DFT results

compound  symmetry  system  functional  remark  work function [eV]  experiment
ordered In0.25Ga0.75Se  -  substitutional Ge impurity at the Ga site (site 3 of 3) in a sheet, on 1 of 12 sublattice sites  HSE06 hybrid DFT  doubtful  4.32  -
PdCrAs  Pnma  (001) face, 7.5-Å-thick slab  HSE06 hybrid DFT  -  4.56  -
Ni2CoVSi5  Imm2  (010) face, 5.7-Å-thick slab  DFT (PBEsol)  -  4.83  -
Nb3AsP2  Fdd2  (010) face, 7.1-Å-thick slab  DFT (PBEsol)  -  4.19  -
CuTiSb  I4/mmm  (001) face, 13.4-Å-thick slab  WC  -  3.77  -
Ni3Mn  I4/mmm  (100) face, 3.5-Å-thick slab  DFT (PBEsol)  -  4.73  -
ScTbGe  -  slab cut parallel to the (001) plane, thickness ~8 Å, Y replacing the outermost Tb atoms  r2SCAN meta-GGA  -  2.60  -
AlZnPdTi  F-43m  (110) face, 10.9-Å-thick slab  MS-PBEl  -  4.36  -
Zr2Sc2N3  C2/m  (001) face, 5.4-Å-thick slab  HISS+SOC  -  3.41  -
RhNb2  I4/mcm  (101) face, 4.0-Å-thick slab  HSE06 hybrid DFT  -  4.11  -
AlCu3Ag4  R3m  (11-20) face, 5.6-Å-thick slab  DFT (PBEsol)  -  4.31  -
TaNiSi  Pnma  (100) surface, 6.2 Å film  r2SCAN meta-GGA  -  4.85  -
Ta6Nb  C2/m  (100) surface, 10.3 Å film  r2SCAN meta-GGA  -  4.13  -
SnV8  I4/mmm  (101) face, 11.5-Å-thick slab  HSE06 hybrid DFT  -  3.60  -
Al4Cu2Ir2Ru  I-4m2  (100) face, 8.1-Å-thick slab  r2SCAN meta-GGA  -  4.04  -
RuTi2Si2  -  slab cut parallel to the (100) plane, roughly 9 angstroms thick, using the ordered phase's crystallographic axes, outermost titanium atoms replaced by tantalum  HSE06 hybrid DFT  -  4.42  -
IrLaGeN  -  slab cut parallel to the (100) plane, roughly 10 angstroms thick, using the ordered phase's crystallographic axes, outermost iridium atoms replaced by palladium  MS-PBEl  -  2.77  -
MnP-type IrSi  Pnma  (110) surface, 5.6 Å film  DFT (PBEsol)  -  4.92  IrSi (Pnma): work function 5.08 eV (photoemission in UHV)
VZr2N3  Immm  (010) face, 4.5-Å-thick slab  r2SCAN meta-GGA  doubtful  2.47  -
ordered Ga0.4Al0.6  R-3m  (10-11) face, 10.0-Å-thick slab  HSE06 hybrid DFT  -  4.24  -
Ti3Mo5  C2/m  (010) surface, 11.2 Å film  vdW-DF3-opt1  -  4.72  -
Bi2Ir  C2/m  (001) face, 17.5-Å-thick slab  MGGAC  -  4.03  -
Co2Sc2Si  Immm  (100) face, 5.6-Å-thick slab  HISS  -  3.65  -
Ga5Co2La  Immm  (010) face, 13.7-Å-thick slab  HSE03  -  3.93  -
C14 TiZn2  P63/mmc  (10-10) surface, 4.3 Å film  r2SCAN meta-GGA  doubtful  4.22  -
CoNi4Si10  I4/m  (101) surface, 9.1 Å film  HSE06 hybrid DFT  -  5.04  -
ordered W0.5Mo0.5Ge2  -  slab cut parallel to the (110) plane, slab thickness of about 9 Å  r2SCAN meta-GGA  -  4.35  -
Ag5Pd2La4  P2/m  (100) face, 7.4-Å-thick slab  HISS  -  3.72  -
ZnCuMg4  I422  (100) face, 13.1-Å-thick slab  HSE06 hybrid DFT  -  3.45  -
C40 VSi2  -  (11-20) face, 5.3-Å-thick slab  HISS  -  4.39  VSi2 (P6222): work function 3.2 eV (298 K)
NiScMg  Cmcm  (001) face, 5.7-Å-thick slab  r2SCAN meta-GGA  -  3.63  -
Al5Pd2Zr  -  slab cut parallel to the (100) plane, roughly 10 angstroms thick, using the ordered phase's crystallographic axes, outermost aluminum atoms replaced by indium  r2SCAN meta-GGA  -  4.27  -